Crystal & Space group & Theory & Remark & Calculated band gap [eV] & experimental value \\
\hline
NiAl$_2$S$_3$ & Cmc2$_1$, orthorhombic & HSE06 & - & 1.4 & - \\
Pb15PtZr4Ti12O48 & Cm & r2SCANh & - & 3.2 & - \\
Na$_2$CuP & Cmcm, orthorhombic & DD-r2SCANH with spin-orbit coupling & - & 1.4 & - \\
CsRa$_3$TaO$_6$ & R$\bar{3}$c, rhombohedral & HSE06 & - & 4.2 & - \\
Mg18Cd5SnTe24 & P2 & HSEsol & - & 1.6 & - \\
AcAgO$_2$ & R$\bar{3}$m, rhombohedral & HSE06 & - & 4.0 & - \\
BiSiS$_3$ & R$\bar{3}$, rhombohedral & DD-r2SCANH with spin-orbit coupling & - & 1.4 & - \\
PdAl5F18 & P-1 & r2SCAN & - & 1.1 & - \\
Li2B3C2N & Cmcm & HSE06 & - & 1.9 & - \\
LiCuBeSnS4 & Pc & HSE06 & - & 2.6 & - \\
YSnF7 & P21 & HSE06 & - & 7.2 & - \\
NaMgZnBeScSe$_5$ & R3m, rhombohedral & HSE06 & - & 2.4 & - \\
Cu7InAl6O14 & P63/m & HSE06 & - & 3.2 & - \\
Na$_2$HgTe & Fm$\bar{3}$m, cubic & G0W0 with spin-orbit coupling & - & 1.5 & - \\
Be4As2O & I-42d & HSE06 & - & 1.0 & - \\
LiZn$_2$InTe$_4$ & I$\bar{4}$2m, tetragonal & HSE06 & - & 2.3 & - \\
Nd8BiO4(AsO4)7 & P1 & HSE06 & 4f levels left out & 4.1 & - \\
TaNbB$_2$ & Amm2, orthorhombic & PBEsol & - & 0.0 & - \\
MnHfO4(AsO4) & P21/m & r2SCAN+rVV10 & - & 1.9 & - \\
MoZn & Amm2, orthorhombic & r2SCAN+rVV10 & - & 0.0 & - \\
Mg$_6$Zn$_5$In$_2$Sb$_2$O$_{18}$F$_2$ & I$\bar{4}$, tetragonal & r2SCAN & - & 1.9 & - \\
LiZr$_2$N$_3$ & P$\bar{3}$m1, trigonal & DD-r2SCANH with spin-orbit coupling & - & 2.9 & - \\
Bi8In3RuTa3WO28 & P1 & HSE06 & - & 1.5 & - \\
Mg$_7$Ge$_9$O$_{24}$ & P2, monoclinic & HSE06 & - & 3.0 & - \\
Ni2Pd4Cu3In3 & P-1 & r2SCAN & - & 0.0 & - \\
BeWN$_2$ & Pnnm, orthorhombic & HSE06 & - & 1.9 & - \\
TeSe3O & P1 & r2SCAN+D4 & - & 1.4 & - \\
K$_5$Au$_3$Hf$_4$O$_{12}$ & C2/m, monoclinic & HSE06 & - & 3.3 & - \\
PdGe$_2$Te$_2$I$_2$Br$_2$ & P$\bar{3}$m1, trigonal & HSE06 & - & 0.5 & - \\
MgAl2TeSeS2 & R3m & HSE06 & - & 2.5 & - \\
CuGaO$_2$ & Pna2$_1$, orthorhombic & HSE06 & - & 1.6 & band gap 1.47 eV (powder, diffuse reflectance absorption edge) \\
GaAl$_2$Sb$_3$ & Cc, monoclinic & G0W0 with spin-orbit coupling & - & 1.5 & - \\